Calculated properties

At the PET-OMat-S (machine-learned potential) level, LiSbTe$_2$ (R-3m, rhombohedral) (remark: without LO-TO splitting) shows a highest phonon wavenumber at q = 0 (without LO–TO splitting) of 211 cm⁻¹.
According to r²SCAN, Rb$_4$HCl$_2$Br (P2/m, monoclinic) (fixed Cs$_4$HCl$_2$Br cell) (remark: without LO-TO splitting) has a highest phonon wavenumber at q = 0 (without LO–TO splitting) of 341 cm⁻¹.
According to PET-OMat-S (machine-learned potential), BaLaPd$_2$P$_2$ (P-3m1, trigonal) (remark: without LO-TO splitting) has a highest phonon wavenumber at q = 0 (without LO–TO splitting) of 254 cm⁻¹.
According to PBEsol, ordered Si$_{1.5}$Sn$_{0.5}$O$_3$ (R-3m, rhombohedral) (remark: without LO-TO splitting) has a highest phonon wavenumber at q = 0 (without LO–TO splitting) of 792 cm⁻¹.
At the r²SCAN level, CuAgCdSnS4 (I-4) (remark: without LO-TO splitting) shows a highest phonon wavenumber at q = 0 (without LO–TO splitting) of 335 cm⁻¹.
At the r²SCAN level, BaCa$_2$Br$_6$ (P-31m, trigonal) (remark: without LO-TO splitting) shows a highest phonon wavenumber at q = 0 (without LO–TO splitting) of 210 cm⁻¹.
According to r²SCAN, Li$_2$PbSSe$_2$ (Cmc2$_1$, orthorhombic) (remark: without LO-TO splitting) has a highest phonon wavenumber at q = 0 (without LO–TO splitting) of 341 cm⁻¹.
According to r²SCAN, PbAgBi (P63mc) (remark: without LO-TO splitting) has a highest phonon wavenumber at q = 0 (without LO–TO splitting) of 106 cm⁻¹.
At the PBEsol level, KAlSbH (R3m, rhombohedral) (+1% equibiaxial strain in (0001)) (remark: without LO-TO splitting) shows a highest phonon wavenumber at q = 0 (without LO–TO splitting) of 1548 cm⁻¹.
According to HSE06+D3(BJ), CaMnAs (P4/nmm) (on the lattice of BaMnAs) (remark: doubtful: it relaxed to a cell whose proportions differ from the given one's by over 8%; without LO-TO splitting) has a highest phonon wavenumber at q = 0 (without LO–TO splitting) of 203 cm⁻¹.
At the PBEsol level, MgCu$_2$Se$_2$ (R-3m, rhombohedral) (remark: without LO-TO splitting) shows a highest phonon wavenumber at q = 0 (without LO–TO splitting) of 310 cm⁻¹.
According to PET-MAD-S 1.6 (machine-learned potential), omega-phase titanium (+2.4% [1-100] uniaxial strain) (remark: without LO-TO splitting) has a highest phonon wavenumber at q = 0 (without LO–TO splitting) of 217 cm⁻¹.
At the SevenNet-l3i5 (machine-learned potential) level, NiPtAl$_2$ (P4/mmm, tetragonal) (+0.8% [001] uniaxial strain) (remark: doubtful: it relaxed to a cell whose proportions differ from the given one's by over 8%; without LO-TO splitting) shows a highest phonon wavenumber at q = 0 (without LO–TO splitting) of 338 cm⁻¹.
At the GFN1-xTB (tight binding) level, TiMoSSe$_3$ (P3m1, trigonal) (+1.6% equibiaxial strain in (0001)) (remark: doubtful: it relaxed to a cell whose proportions differ from the given one's by over 8%; without LO-TO splitting) shows a highest phonon wavenumber at q = 0 (without LO–TO splitting) of 301 cm⁻¹.
At the HISS level, diyttrium carbide electride ([11-20], [1-100] shear strain component = +1.5%) (remark: without LO-TO splitting) shows a highest phonon wavenumber at q = 0 (without LO–TO splitting) of 416 cm⁻¹.
According to PBEsol, Mo$_2$AlC MAX phase (P6$_3$/mmc, hexagonal) (remark: without LO-TO splitting) has a highest phonon wavenumber at q = 0 (without LO–TO splitting) of 675 cm⁻¹.
At the r2SCAN+rVV10 level, Hf$_3$PtS$_3$Se$_5$ (P3m1, trigonal) (under biaxial strain of +2% in the (0001) plane, other dimensions fixed) (remark: without LO-TO splitting) shows a highest phonon wavenumber at q = 0 (without LO–TO splitting) of 310 cm⁻¹.
At the HSE06 level, Sr$_2$FeO$_3$ (Immm, orthorhombic) (remark: doubtful; without LO-TO splitting) shows a highest phonon wavenumber at q = 0 (without LO–TO splitting) of 556 cm⁻¹.
According to r²SCAN, Nb$_3$VP$_4$ (P3m1, trigonal) (remark: without LO-TO splitting) has a highest phonon wavenumber at q = 0 (without LO–TO splitting) of 407 cm⁻¹.
At the r²SCAN level, Ba$_2$InAsO$_6$ (Fm-3m, cubic) (remark: without LO-TO splitting) shows a highest phonon wavenumber at q = 0 (without LO–TO splitting) of 720 cm⁻¹.
According to PBEsol, Sn2F3Br (Cmcm) (on the lattice of Sn2F3I) (remark: without LO-TO splitting) has a highest phonon wavenumber at q = 0 (without LO–TO splitting) of 403 cm⁻¹.
According to r²SCAN, pyrite-type platinum pernitride (+1.5% [001] uniaxial strain) (remark: without LO-TO splitting) has a highest phonon wavenumber at q = 0 (without LO–TO splitting) of 893 cm⁻¹. Experiment gives unstrained PtN2 (Pa-3) a highest zone-centre phonon of 892 cm⁻¹ (Raman).
At the PBEsol+SOC level, lead polonide (F-43m, cubic) (remark: without LO-TO splitting) shows a highest phonon wavenumber at q = 0 (without LO–TO splitting) of 85 cm⁻¹.
At the PET-OMat-S (machine-learned potential) level, BaZnGa (P63/mmc) (on the lattice of SrZnGa) (remark: without LO-TO splitting) shows a highest phonon wavenumber at q = 0 (without LO–TO splitting) of 174 cm⁻¹.